Computed values

monoclinic Ti₂HfMoC₄ (space group C2/m), uniaxial strain ε = +2.4% along [010]
functional: DFT (LDA)
average volume per atom: 10.5 Å³/atom

rock-salt titanium nitride
functional: RPBE
average volume per atom: 9.8 Å³/atom
measured: volume 9.49 Å³/atom (diffraction)

orthorhombic Sr₂BiTaO₆ (space group Pmm2)
functional: DFT (r2SCAN)
average volume per atom: 16.8 Å³/atom

VSeS (space group P-6m2)
functional: PBE+D3(BJ)
average volume per atom: 17.9 Å³/atom

MgFe3B2 (space group P6422)
functional: DFT-PBE
average volume per atom: 10.3 Å³/atom

Ge3Sn3N8 (space group P-6), -1.2% biaxial strain in the (0001) plane
functional: PET-MAD-S 1.6 (machine-learned potential)
average volume per atom: 14.0 Å³/atom

wurtzite boron nitride, (112̄0)-plane biaxial strain: -1%
functional: non-SCC DFTB (tight binding)
average volume per atom: 6.3 Å³/atom
measured: unstrained BN (F-43m): volume 5.91 Å³/atom (diffraction)

orthorhombic W₂MoSi₆ (space group C222), (100)-plane biaxial strain: +1%
functional: PET-OMAD-S (machine-learned potential)
average volume per atom: 13.5 Å³/atom